Within HSE06, BaP6Te (P21/m) is found to have a calculated band gap of 1.9 eV. Within r2SCAN, tetragonal RuPdP (ruthenium palladium phosphide) (No. 129) is found to have a formation energy of -0.6 eV/atom. tetragonal K2MnVO4 (potassium manganese vanadium oxide) (No. 82) was studied in r2SCAN, where its formation energy equals -2.2 eV/atom. Within r2SCAN, M-type lutetium tantalate (No. 15) is found to have a density of 9.77 g/cm³, an energy above competing phases of -59 meV/atom and a cohesive energy of 7.42 eV/atom. In experiments on LuTaO4 (phase not stated), the density is 9.75 g/cm³. hexagonal Cu-Be compound CuBe3 (No. 194) was studied in PBE, where its shear modulus equals 81 GPa and its Young's modulus equals 203 GPa. orthorhombic LaTeF (No. 62) was studied in HSE06, where its calculated least direct gap equals 2.55 eV. Within PBE, monoclinic Rb3Cu8Se6 (rubidium copper selenide) (No. 12) is found to have a volume of 22 Å³/atom. Experiment gives Rb3Cu8Se6 (C2/m) a volume of 21.53 Å³/atom (diffraction). orthorhombic RbCN (No. 44) was studied in r²SCAN+rVV10, where its formation energy equals -0.4 eV/atom. Measurements on RbCN (Fm-3m) find a formation enthalpy of -117 kJ/mol (298.15 K). Within r2SCAN, hexagonal Y-Au-In compound YAuIn (No. 189) (nonmagnetic calculation) is found to have a formation energy of -0.9 eV/atom. tetragonal ZrW2Si6 (zirconium tungsten silicide) (No. 139) (nonmagnetic calculation) was studied in r2SCAN, where its shear modulus equals 162 GPa and its Young's modulus equals 379 GPa. Within r²SCAN+U+rVV10, monoclinic FeF2 (iron(II) fluoride) (No. 12) is found to have an energy above competing phases of 47 meV/atom. Within PBE, LiGaO2 (P4/mmm) is found to have a formation energy of -1.8 eV/atom.